{"compound": "BiSr2I", "space_group": "P4/mmm", "method": "PET-OMat-S (machine-learned potential)", "remark": "without LO-TO splitting", "top optical phonon [cm-1]": 118}
{"compound": "Zr2TiCr2N5", "space_group": "R3m", "method": "DFT (r2SCAN)", "lattice constant a [Å]": 3.109, "lattice constant c [Å]": 36.87, "density [g/cm³]": 6.525, "mean distance to the nearest neighbour [Å]": 2.145}
{"compound": "Co2BC3", "space_group": "Fmmm", "method": "PBEsol+DMFT", "largest lasting moment of a d shell in the paramagnet [μB]": 0.399, "largest instantaneous moment of a d shell [μB]": 1.469, "mass enhancement of the quasiparticles": 1.899}
{"compound": "Sr3GeS", "space_group": "Pm-3m", "method": "DFT-PBEsol", "longitudinal speed of sound in a polycrystal [km/s]": 4.215, "transverse speed of sound in a polycrystal [km/s]": 2.494, "elastic Debye temperature [K]": 254.0}
{"compound": "Pd8Pt4TaZr3", "space_group": "I4/mmm", "method": "r2SCAN+SOC", "remark": "doubtful: it includes the strain energy of another functional's geometry", "energy of formation [eV/atom]": -0.80}
{"compound": "Mg3N2", "space_group": "P63/mmc", "method": "HSE12", "calculated smallest direct gap [eV]": 2.855, "measured": "Mg3N2 (Ia-3): band gap 2.8 eV"}
{"compound": "AlSb", "space_group": "Cmcm", "method": "SG4", "volume [Å³/atom]": 22.4, "measured": "AlSb (F-43m): volume 28.86 Å³/atom (diffraction)"}
{"compound": "CrB", "space_group": "Cmcm", "system": "+1.5% shear strain between [001] and [010]", "method": "r2SCAN+rVV10", "density of states within about 0.2 eV of the Fermi level [states/eV per atom]": 0.600, "mean Fermi velocity [10⁵ m/s]": 3.634, "energy relative to the unstrained cell [meV/atom]": 1.408, "shear stress [GPa]": 3.664}
{"compound": "1T-HfTe2", "system": "-3.6% (0001) biaxial strain", "method": "r2SCAN+D3(BJ)", "volume [Å³/atom]": 29.0}
{"compound": "1:2 ordered perovskite Ta2MgBa3O9", "system": "pressure: 6 GPa", "method": "DFT (r2SCAN)", "volume [Å³/atom]": 13.2, "measured": "Ta2MgBa3O9 (P-3m1) at ambient pressure: volume 13.65 Å³/atom (diffraction)"}
{"compound": "C18H10Te2", "space_group": "P21/c", "method": "DFT (LDA)", "volume [Å³/atom]": 10.7}
{"compound": "Pb4Pd7NiHf4", "space_group": "P-43m", "method": "MACE-MPA-0 (machine-learned potential)", "lowest optical phonon at the zone centre (negative if imaginary) [cm⁻¹]": -43.12}
{"compound": "Si2H7N3O2", "space_group": "P-1", "method": "r2SCAN+D3(BJ)", "remark": "doubtful", "hole mass (harmonic mean over directions) [m_e]": 7.579}
{"compound": "In2AuNi2Cu", "space_group": "Cmmm", "system": "+1.5% [001] uniaxial strain", "method": "DFT (r2SCAN)", "lattice constant a [Å]": 5.293, "lattice constant b [Å]": 8.763, "lattice constant c [Å]": 4.448, "density [g/cm³]": 9.779, "mean distance to the nearest neighbour [Å]": 2.592, "shortest distance from Au to its first shell of neighbours [Å]": 2.560}
{"compound": "GeSeTe", "space_group": "P1", "method": "B1WC", "calculated band gap [eV]": 0.85}
{"compound": "TiNi5Co", "space_group": "I4mm", "method": "EAM (force field)", "elastic constant C44 [GPa]": 97.14, "Poisson's ratio (Hill average)": 0.324, "longitudinal speed of sound in a polycrystal [km/s]": 5.204, "transverse speed of sound in a polycrystal [km/s]": 2.654, "elastic Debye temperature [K]": 389.0}
{"compound": "NiTaTe5", "space_group": "Cmcm", "method": "BEEF-vdW", "remark": "doubtful", "density of states within about 0.4 eV of the Fermi level [states/eV per atom]": 0.358}
{"compound": "Ti5Pb3", "space_group": "P63/mcm", "method": "SOGGA", "density of states within about 0.4 eV of the Fermi level [states/eV per atom]": 1.020}
{"compound": "2H-MoTe2", "space_group": "P63/mmc", "system": "+2.25% shear strain between [1-100] and [0001]", "method": "hybrid DFT (HSE06)", "calculated smallest direct gap [eV]": 1.395, "measured": "unstrained MoTe2 (P63/mmc): smallest direct gap 1.06 eV (spectroscopic ellipsometry)"}
{"compound": "Ru2Ir9Co", "space_group": "P4/mmm", "system": "at 4.5 GPa", "method": "SCAN+rVV10", "density of states within about 0.4 eV of the Fermi level [states/eV per atom]": 0.873, "spin polarisation near the Fermi level [%]": -1.34, "largest spin moment on one atom [μB]": 1.995}
{"compound": "NbHf2TiO8", "space_group": "Cm", "method": "DFT (r2SCAN)", "volume [Å³/atom]": 13.1}
{"compound": "Cs4Au2PAs", "space_group": "Amm2", "method": "DFT-PBEsol", "mean electron mass [m_e]": 0.38}
{"compound": "NbInO4", "space_group": "P-1", "method": "hybrid DFT (HSE06)", "calculated band gap [eV]": 4.18}
{"compound": "Sr2Pd3ZnGe4", "space_group": "P-4m2", "system": "+1% uniaxial strain along [001]", "method": "WC", "calculated band gap [eV]": 0.00}